YPtP (P63/mmc) | r2SCAN+rVV10 | volume 19 Å³ per atom
triclinic Cu2As3P (P-1, #2) | r²SCAN | volume 19 Å³ per atom
SrMg2MoN4 (I-42m) | r²SCAN | volume 14 Å³ per atom
monoclinic KCd3Cl7·4H2O (P21/m, #11) | r2SCAN+rVV10 | volume 16 Å³ per atom [measured: volume = 16.45 Å³/atom (diffraction)]
rhombohedral Pd3Sb4S4 (R3, #146) | r2SCAN+rVV10 | volume 21 Å³ per atom
orthorhombic Sm3SbO7 (Amm2, #38) | r2SCANh | volume 14 Å³ per atom
rhombohedral KNaH2 (R-3m, #166) | r2SCAN+rVV10 | volume 18 Å³ per atom
Ga3AsP2 (P3m1) | r²SCAN | volume 21 Å³ per atom